We ran optB86b-vdW on Nb2CN (Imma) and found that its computed electronic band gap is 0.00 eV. When a sheet of BiSbSeTe2 is calculated with r2SCAN+D3(BJ), the hole conductivity effective mass (directional harmonic mean) is 0.303 m_e. We ran AM05 on CoNi3O4 (Cmmm) and found that its net magnetic moment μ is 0.84 Bohr magnetons per atom. When CoNb3S6 (P6_322) ((0001) plane strained biaxially by -1.5%) is calculated with PBEsol, the average volume per atom is 15.6 Å³ per atom. When CoMoGe2 (P2_1) (uniaxial [010] strain of +2%) is calculated with PET-OMAD-S (machine-learned potential), the average volume per atom is 13.9 Å³ per atom. When AgMnZrO4 (Imma) is calculated with r2SCAN, the maximum spin magnetic moment on a single atom is 3.760 Bohr magnetons. We ran PBE+D3 on BiInGa2O6 (R3) (+2.4% shear strain between [1-100] and [0001]) and found that its computed electronic band gap is 1.90 eV. We ran PBEsol on AlNO4 (P3_221) and found that its vt (polycrystal) is 3.517 km/s and its elastic Debye temperature θD is 545.8 K. When BaAu4Sb2 (R-3m) is calculated with RPBE+D3, the electronic density of states near the Fermi level (within about 0.2 eV) is 0.248 states/eV per atom. When La4RhNi6Sb6 (Im-3m) is calculated with PBE, the average volume per atom is 20.6 Å³ per atom. When HgZnTe2 (P-4m2) (uniaxial [001] strain of -1.5%) is calculated with PET-OMat-S (machine-learned potential), the strain energy per atom is 0.585 meV per atom and the uniaxial stress (tension positive) is -0.384 GPa. When Ag2O3 (silver(III) oxide) (Pn-3m) is calculated with HSE06, the computed electronic band gap is 0.00 eV. When CoCuNi (P3m1) is calculated with EAM (force field) (remark: without LO-TO splitting), the highest phonon wavenumber at q = 0 (without LO–TO splitting) is 271 1/cm. We ran PW91 on Ta4NbC5 (I4/mmm) (+1.2% shear strain between [001] and [110]) and found that its electronic density of states near the Fermi level (within about 0.2 eV) is 0.324 states/eV per atom. When Co2PdFe (P2_1/m) is calculated with LDA, the electronic density of states near the Fermi level (within about 0.2 eV) is 1.123 states/eV per atom, the spin polarisation near the Fermi level is -62.08 % and the maximum spin magnetic moment on a single atom is 2.487 Bohr magnetons. When Nb4AsP3 (C2) is calculated with r2SCAN+rVV10, the electronic density of states near the Fermi level (within about 0.4 eV) is 0.238 states/eV per atom. When Zn4Se3Te (Cm) is calculated with PBEsol, the electron effective mass m* is 0.09 m_e. When rock-salt yttrium monosulfide is calculated with PBEsol, the bulk modulus K is 105 GPa. When it is measured, the bulk modulus is 96.95 GPa. When defect chalcopyrite cadmium thioaluminate (I-4) is calculated with PBEsol (remark: doubtful), the hole conductivity effective mass (directional harmonic mean) is 1.968 m_e. When LiAgB2C2 (P-3m1) is calculated with PET-OMat-S (machine-learned potential), the elastic modulus C11 is 561.1 GPa, the elastic modulus C12 is 101.3 GPa, the elastic modulus C13 is 45.81 GPa, the elastic modulus C33 is 176.8 GPa and the elastic modulus C44 is -53.31 GPa. We ran PBEsol on ZnSiO3 (zinc metasilicate) (R32) and found that its bulk modulus K is 231 GPa. Experimentally, ZnSiO3 (ilmenite) has a bulk modulus of 216 GPa (K' assumed 4, static compression XRD). When CaCoOS (Cmcm) is calculated with AM05, the computed electronic band gap is 0.00 eV. When KFeW2O8 (P-3m1) is calculated with PBE+U, the average volume per atom is 17.8 Å³ per atom. When Au5Ag (P2/m) ((001) plane strained biaxially by +1.2%) is calculated with PBE, the electronic density of states near the Fermi level (within about 0.2 eV) is 0.261 states/eV per atom and the average in-plane normal stress (+ tensile, − compressive) is 1.645 GPa. When Ag2InSb (Pmma) is calculated with PBE, the density ρ is 7.818 g/cm³, the average nearest-neighbor distance ⟨dNN⟩ is 2.871 angstrom, the cell length a is 5.668 angstrom, the cell parameter along the b axis is 4.352 angstrom, the unit-cell edge length c is 7.789 angstrom and the average distance from the Ag site to its 8 nearest neighbors is 2.900 angstrom. When Li3Ca2Ni (P63/mmc) is calculated with PBE, the ΔEf is 0.02 eV per atom. We ran PBEsol on Si2GeO6 (C2) ((001) plane strained biaxially by +2.25%) and found that its computed electronic band gap is 4.44 eV. We ran revPBE+D3(BJ) on NaAuO (Pnma) (under an applied pressure of 8 GPa) and found that its electronic density of states near the Fermi level (within about 0.4 eV) is 0.161 states/eV per atom. When NbMoCSi (R3m) ((11-20) plane strained biaxially by -1.2%) is calculated with PBEsol, the average volume per atom is 13.2 Å³ per atom. When FeSi-type ruthenium monosilicide (P2_13) is calculated with revPBE, the computed electronic band gap is 0.25 eV. When it is measured, the band gap is 0.26 eV (electrical transport). When CuHf (Pm-3m) is calculated with RPBE (remark: doubtful), the electronic density of states near the Fermi level (within about 0.2 eV) is 1.579 states/eV per atom. When CaF2-type cobalt disilicide is calculated with rSCAN, the electronic density of states near the Fermi level (within about 0.2 eV) is 0.324 states/eV per atom and the mean carrier speed at the Fermi energy is 7.804 10⁵ m/s.